Formula, Symmetry, Method, Formation energy from the elements [eV atom⁻¹], experiment
InSeO3F, P-1, SevenNet-0 (machine-learned potential), -1.43, -
C15 ZrMn2, -, PET-OMat-S (machine-learned potential), -0.24, ZrMn2 (P63/mmc): formation enthalpy -66.6 kJ/mol (high-temperature drop calorimetry)